crystal; symmetry; case; theory; remark; result; experiment
cubic Nb6AlSb; #200; +1.5% uniaxial strain along [111], other dimensions held; DFT (PBEsol); -; "DOS within ~0.2 eV of E_F 1.338 states/eV per atom; strain energy per atom 2.819 meV per atom; uniaxial stress σ (positive in tension) 3.249 GPa"; -
orthorhombic Cs2Pt3S2Se2; #42; -; PET-OMAD-S+D3(BJ) (machine-learned potential); without LO-TO splitting; highest optical phonon frequency at Γ 350 cm^-1; -
Pd; Fm-3m; -; DFT (PBE); -; C44 63.57 GPa; C44 = 71.37 GPa (single crystal, 293 K, ultrasonic)
monoclinic Y3Sc4InN8; #6; -; DFT (PBE); -; cell volume per atom 13.0 A^3/atom; -
monoclinic HfZrTi2O8; #8; -; DFT (r2SCAN); -; cell volume per atom 13.3 A^3/atom; -
Ta2Nb2AsBi3; C2; +1% biaxial strain in the (001) plane; DFT-LDA; -; "DOS within ~0.2 eV of E_F 0.287 states/eV per atom; average in-plane stress (σ_xx + σ_yy)/2 (tensile > 0) 3.028 GPa"; -
rhombohedral ZrSi6C7; #160; -; r2SCAN+rVV10; -; effective mass of electrons 0.87 m0; -
PbCaTiZrO6; F-43m; -; hybrid DFT (HSE06); -; computed direct gap E_g,dir 4.057 eV; -
orthorhombic TiSi; #65; -1.2% biaxial strain in the (100) plane; DFT (PBE); without LO-TO splitting; highest optical phonon frequency at Γ 362 cm^-1; -
rhombohedral Sc4IrCuAl2; #166; +0.5% biaxial strain in the (0001) plane; DFT (PBE); -; "lattice parameter along the a axis 4.713 Å; unit-cell parameter c 22.90 Å; ρ 5.537 g/cm³; average nearest-neighbour interatomic distance 2.856 Å; shortest Sc–neighbor distance in the first coordination shell 2.835 Å; distance from scandium to the furthest atom in its first coordination sphere 2.895 Å"; -
monoclinic FeAsS; #14; -4.5% biaxial strain in the (100) plane; DFT (PBE); "doubtful; without LO-TO splitting"; highest optical phonon frequency at Γ 521 cm^-1; -
Pb2ZrHfO6; P4/mmm; on the lattice of Pb2ZrTiO6; DFT (PBEsol); -; hole eff. mass (directional harmonic avg.) 0.417 m0; -
TaMo3S8; Imm2; -2.25% biaxial strain in the (010) plane, other dimensions held; r2SCAN+D3(BJ); -; "DOS within ~0.4 eV of E_F 0.259 states/eV per atom; strain energy per atom 17.70 meV per atom; average in-plane stress (σ_xx + σ_yy)/2 (tensile > 0) -6.981 GPa"; -
ZrSn3S8; -; sheet, -1.5% uniaxial strain in its plane, at right angles to a shortest lattice vector; DFT (PBE); -; "lattice parameter along the a axis 3.698 Å; lattice parameter b 12.66 Å; average nearest-neighbour interatomic distance 2.581 Å; z_max − z_min of the atomic positions 3.035 Å; shortest Zr–neighbor distance in the first coordination shell 2.574 Å; distance from zirconium to the furthest atom in its first coordination sphere 2.605 Å"; -
SrGeO3; R32; at 10 GPa; DFT (PBE); -; computed direct gap E_g,dir 1.948 eV; SrGeO3 (cubic perovskite, Pm-3m) at ambient pressure: smallest direct gap = 3.5 eV
tetragonal HgSiF6; #123; -; DFT-LDA; -; formation energy per atom -2.19 eV per atom; -